Crystal; Symmetry; Case; Method; Bulk modulus B [GPa]; observed
intermetallic PdBi; P6₃/mmc; -; r2SCAN meta-GGA; 100; -
Li₂(N₃)Cl; Pmn2₁; -; DFT (PBE); 14; -
K₂SrP₄O₁₂; I4̄; -; r2SCAN meta-GGA; 29; -
LaCuSb₂ (lanthanum copper antimonide); P4/nmm; ISPIN = 1; r2SCAN meta-GGA; 70; -
Ti₄MoBeTe₂ (titanium molybdenum beryllium telluride); I4/mcm; -; r2SCAN meta-GGA; 139; -
Sc₃CoC₄ (scandium cobalt carbide); Immm; -; r2SCAN meta-GGA; 192; -
PbCuO₂ (lead copper oxide); P4/nmm; -; r2SCAN+rVV10; 65; -
Gd2Pd2Bi; P4/mbm; -; r2SCAN meta-GGA; 86; -
Tm₃Cu₄Ge₄ (thulium copper germanide); Immm; -; DFT (PBE); 102; -
ThCl2F2; C2/m; -; r2SCAN+rVV10; 31; -
Rb2Mo8O25; C2/m; -; r2SCAN+rVV10; 46; -
CsMgSb; P63/mmc; -; r2SCAN meta-GGA; 21; -
shandite-type Ni₃In₂Se₂; -; -; r2SCAN meta-GGA; 80; -
HfVMoN (hafnium vanadium molybdenum nitride); P4/nmm; -; r2SCAN meta-GGA; 230; -
intermetallic RhPb₂; Fddd; -; r2SCAN meta-GGA; 90; -
NbVF6; P-1; -; r2SCAN+U; 15; -
RaSc2Se4; Pnma; -; r2SCAN+rVV10; 62; -
O3-lithium iron(III) oxide; -; -; r2SCAN+U; 131; LiFeO2 (disordered rock salt, Fm-3m): bulk modulus = 152.8 GPa (300 K, synchrotron powder XRD)
KCu₂TaSe₄ (potassium copper tantalum selenide); Ama2; -; r2SCAN+rVV10; 27; -
intermetallic ScRuBe₄; P6̄m2; ISPIN = 1; r2SCAN meta-GGA; 126; -
UWO6; R-3; -; r2SCAN meta-GGA; 34; -
CuS2; Pa-3; -; DFT (PBE); 77; bulk modulus = 99 GPa (powder, synchrotron X-ray diffraction in a diamond anvil cell to 29.6 GPa)
KMoO₂(AsO₄); P1̄; -; r2SCAN+rVV10; 43; -
Ni3Sn; Pmmn; -; r2SCAN meta-GGA; 188; -